Computed values

Task: estimate the r²SCAN result for AlMgLiF6 in No. 102.
Answer: shear modulus 53 GPa and Young's modulus 134 GPa

Q: What does r²SCAN give for Ca3Ag4I10 in P-1?
A: The shear modulus is 4 GPa and the Young's modulus is 10 GPa.

Task: estimate the r²SCAN result for ZrHf2O3 in No. 189.
Answer: shear modulus 134 GPa and Young's modulus 334 GPa

Task: estimate the r2SCAN+rVV10 result for K4Sr28Sn11Bi28 in P222.
Answer: shear modulus 13 GPa and Young's modulus 33 GPa

Task: estimate the r²SCAN result for ZnSb2 in No. 61.
Answer: shear modulus 24 GPa and Young's modulus 62 GPa

Q: What does r²SCAN give for BeTbGe in No. 194?
A: The shear modulus is 85 GPa and the Young's modulus is 198 GPa.

Q: What does r²SCAN give for ordered Hf0.75Zr0.25O2 in No. 2?
A: The shear modulus is 121 GPa and the Young's modulus is 309 GPa.

Task: estimate the r²SCAN result for AlS in P2/m.
Answer: shear modulus 16 GPa and Young's modulus 42 GPa

Task: estimate the r²SCAN result for RhSbSe in No. 31.
Answer: shear modulus 65 GPa and Young's modulus 164 GPa

Task: estimate the r²SCAN result for MgCu3 in Pm-3m.
Answer: shear modulus 42 GPa and Young's modulus 111 GPa

Q: What does r2SCAN+rVV10 give for ErSi in No. 62?
A: The shear modulus is 76 GPa and the Young's modulus is 183 GPa.

Q: What does r²SCAN give for AlTb3 in No. 194?
A: The shear modulus is 32 GPa and the Young's modulus is 79 GPa.

Task: estimate the r²SCAN result for Zn9Cd3Tl8Te16 in No. 3.
Answer: shear modulus 16 GPa and Young's modulus 42 GPa

Q: What does r²SCAN give for Au3Ag3Ge4Si6P12 in No. 160?
A: The shear modulus is 46 GPa and the Young's modulus is 117 GPa.

Q: What does r2SCAN+U give for CuO in No. 84?
A: The shear modulus is 45 GPa and the Young's modulus is 125 GPa.
As measured, CuO (C2/c) has a shear modulus of 47 GPa (polycrystal, measured elastic data extrapolated to full density) and a Young's modulus of 125 GPa (polycrystal, measured elastic data extrapolated to full density).

Task: estimate the r2SCAN+rVV10 result for In4MgON4 in No. 36.
Answer: shear modulus 52 GPa and Young's modulus 137 GPa